[DFT (PBEsol)] zinc silicon nitride (ZnSiN2) in P-6m2, No. 187: volume per atom = 10.0 Å³ per atom
[PET-MAD-S 1.6 (machine-learned potential)] CuIn2PS2 in I-4m2, No. 119: volume per atom = 22.6 Å³ per atom
[DFT (PBEsol)] LaRu3Si2 in P6/mmm, -0.8% biaxial strain in the (0001) plane: volume per atom = 16.2 Å³ per atom [measured: unstrained LaRu3Si2 (P63/m): volume 16.55 Å³/atom (diffraction)]
[TPSS] D03 Fe3Ga: volume per atom = 11.6 Å³ per atom [measured: Fe3Ga (Pm-3m): volume 12.67 Å³/atom (diffraction)]
[DFT (r2SCAN)] PtAgNiAl in Pmmm, No. 47: volume per atom = 14.0 Å³ per atom
[DFT-LDA] mercuric sulfide (HgS) in P63mc, No. 186: volume per atom = 25.1 Å³ per atom [measured: HgS (F-43m): volume 25.05 Å³/atom (diffraction)]
[DFT-LDA] MoP2 in C2/m, -1% uniaxial strain along [010]: volume per atom = 14.1 Å³ per atom
[PET-OMat-S (machine-learned potential)] PdCo in R-3m, No. 166: volume per atom = 13.4 Å³ per atom
[MACE-MPA-0 (machine-learned potential)] Sr2PtO2S2 in Imm2, No. 44, uniaxial strain ∥ [001]: -0.5%: volume per atom = 19.7 Å³ per atom
[DFT (PBEsol)] InBiSe in P3m1, No. 156: volume per atom = 27.2 Å³ per atom
[DFT (PBE)] YInN2 in P4/nmm, No. 129, (001) plane strained biaxially by +0.75%: volume per atom = 14.1 Å³ per atom
[WC] ordered Mg0.25Cd0.75S in Amm2, No. 38: volume per atom = 24.5 Å³ per atom
[DFT (PBEsol)] titanium(II) oxide (TiO) in P42/mmc, No. 131, under an applied pressure of 10 GPa: volume per atom = 11.5 Å³ per atom [measured: TiO (Fm-3m) at ambient pressure: volume 9.11 Å³/atom (diffraction)]
[MACE-MPA-0 (machine-learned potential)] hexagonal close-packed titanium: volume per atom = 17.3 Å³ per atom [measured: volume 17.66 Å³/atom (diffraction)]
[DFT-LDA] L10 titanium monoaluminide: volume per atom = 15.2 Å³ per atom
[DFT (PBEsol)] ordered Hf0.5Ti0.5B in Pmc21, No. 26, (001) plane strained biaxially by -1.5%: volume per atom = 11.4 Å³ per atom
[DFT (PBEsol)] LaPt5 in P6/mmm, No. 191, uniaxial strain ∥ [1-100]: +0.8%: volume per atom = 18.4 Å³ per atom [measured: unstrained LaPt5 (P6/mmm): volume 18.42 Å³/atom (diffraction)]
[PET-OMat-S (machine-learned potential)] ordered W0.5Mo0.5O3 in P4cc, No. 103, (001) plane strained biaxially by -2.25%: volume per atom = 13.6 Å³ per atom
[RPBE] rock salt hafnium mononitride in Fm-3m, No. 225: volume per atom = 12.0 Å³ per atom [measured: volume 11.53 Å³/atom (diffraction)]
[DFT (PBE)] Ir2Pt2GeSi3 in Pm, No. 6, (001) plane strained biaxially by +2%: volume per atom = 15.6 Å³ per atom
[r2SCAN+D3(BJ)] zinc blende cadmium(II) sulfide in F-43m, No. 216, under an applied pressure of 4 GPa: volume per atom = 23.6 Å³ per atom [measured: CdS (F-43m) at ambient pressure: volume 24.81 Å³/atom (diffraction)]
[DFT (PBE)] Li2MnV3O8 in P63mc, No. 186: volume per atom = 10.0 Å³ per atom
[PET-OMAD-S (machine-learned potential)] Nb3AsP2 in Cm, Cm order with 25% unlike pairs: volume per atom = 16.1 Å³ per atom
[AM05] Sn5Si3 in Cm: volume per atom = 28.8 Å³ per atom